Within rev-vdW-DF2, ReW$_{2}$TaS$_{8}$ (space group P2/m, No. 10) is found to have a mean atomic volume of 18 Å^3/atom.
Within GFN1-xTB (tight binding), beta-Si$_{3}$N$_{4}$ (space group P6$_{3}$/m, No. 176) (+2.25% biaxial strain parallel to (11-20)) is found to have a mean atomic volume of 12 Å^3/atom. In experiments on unstrained Si3N4 (P63/m), the volume is 10.39 Å³/atom (200 K, diffraction).
Within revPBE, W$_{2}$Ta (space group I4/mmm, No. 139) is found to have a mean atomic volume of 17 Å^3/atom.
Within PBE, thortveitite-type V$_{2}$Cd$_{2}$O$_{7}$ is found to have a mean atomic volume of 15 Å^3/atom. Experiment gives V2Cd2O7 (P-1) a volume of 12.79 Å³/atom (296 K, diffraction).
Within SevenNet-0 (machine-learned potential), ZrZnO$_{3}$ (space group R3c, No. 161) is found to have a mean atomic volume of 12 Å^3/atom.
PbSiGe2 (space group Pmm2) (+1.5% uniaxial strain along [100]) was studied in LAK, where its mean atomic volume equals 28 Å^3/atom.
Cu$_{2}$PI (space group R-3m, No. 166) was studied in PBEsol, where its mean atomic volume equals 17 Å^3/atom.
NiCo$_{3}$Fe (space group Cm, No. 8) (-2.25% biaxial strain parallel to (001)) was studied in EAM (force field), where its mean atomic volume equals 11 Å^3/atom.
GeCSi$_{6}$ (space group Cm, No. 8) (-2.4% biaxial strain parallel to (100)) was studied in PET-MAD-S 1.6 (machine-learned potential), where its mean atomic volume equals 17 Å^3/atom.
Within PBEsol, ordered In$_{0.2}$Al$_{0.8}$Sb (space group Cm, No. 8) is found to have a mean atomic volume of 30 Å^3/atom.
Within PBE, AuSbTe$_{2}$ (space group R3m, No. 160) (-4.5% biaxial strain parallel to (11-20)) is found to have a mean atomic volume of 27 Å^3/atom.
Within AM05, Nb3CrCN2 (space group I4mm) (at 6 GPa) is found to have a mean atomic volume of 11 Å^3/atom.
Within PBEsol, InCuO (space group Cmme) (at 10 GPa) is found to have a mean atomic volume of 14 Å^3/atom.
Within PBEsol, ZnSc$_{2}$GeO$_{6}$ (space group P-6m2, No. 187) is found to have a mean atomic volume of 11 Å^3/atom.
Within PBE, tetragonal AgCs$_{2}$F$_{4}$ is found to have a mean atomic volume of 22 Å^3/atom. When AgCs2F4 (I4/mmm) is measured, the volume is 21.27 Å³/atom (diffraction).
Within WC, Ti$_{2}$GeO$_{6}$ (space group C2, No. 5) is found to have a mean atomic volume of 17 Å^3/atom.